{"compound": "orthorhombic ordered Si0.5Ge0.25Sn0.25", "space_group": "Pmm2", "method": "GGA-PBEsol", "volume per atom [A^3/atom]": 23.9}
{"compound": "Ti2CO2", "space_group": "I-4m2", "system": "at 8 GPa", "method": "BLYP", "volume per atom [A^3/atom]": 12.3}
{"compound": "tetragonal LaYAl2O6", "space_group": "I-42m", "method": "PET-OMat-S (machine-learned potential)", "volume per atom [A^3/atom]": 10.7}
{"compound": "tetragonal Mn2NiGaN", "space_group": "P4/mmm", "method": "PET-OMat-S (machine-learned potential)", "volume per atom [A^3/atom]": 11.0}
{"compound": "Li3In2", "space_group": "R-3m", "observed": "volume = 19.18 Å³/atom (diffraction)", "method": "vdW-DF-C09", "volume per atom [A^3/atom]": 18.9}
{"compound": "cubic ThC12", "space_group": "Fm-3m", "method": "PET-OMat-S (machine-learned potential)", "volume per atom [A^3/atom]": 7.6}
{"compound": "monoclinic IrCoNi2Si4", "space_group": "Pm", "system": "under biaxial strain of -3% in the (001) plane", "method": "GFN1-xTB (tight binding)", "remark": "doubtful: it relaxed to a cell whose proportions differ from the given one's by over 8%", "volume per atom [A^3/atom]": 13.5}
{"compound": "Co2PtNi", "space_group": "Cmmm", "method": "MACE-MPA-0 (machine-learned potential)", "volume per atom [A^3/atom]": 12.4}
{"compound": "orthorhombic Ag5CuSn2", "space_group": "Pmm2", "method": "GGA-PBE", "volume per atom [A^3/atom]": 18.6}
{"compound": "tetragonal NbO2", "space_group": "I4_1/amd", "observed": "NbO2 (I41/a): volume = 11.72 Å³/atom (diffraction)", "method": "r²SCAN", "volume per atom [A^3/atom]": 11.8}
{"compound": "trigonal AuCu5Sn6", "space_group": "P-3m1", "system": "[0001] axis strained uniaxially by -1.5%", "method": "r²SCAN", "volume per atom [A^3/atom]": 19.2}
{"compound": "Ga3AlO6", "space_group": "R3", "method": "PET-OMat-S (machine-learned potential)", "volume per atom [A^3/atom]": 9.7}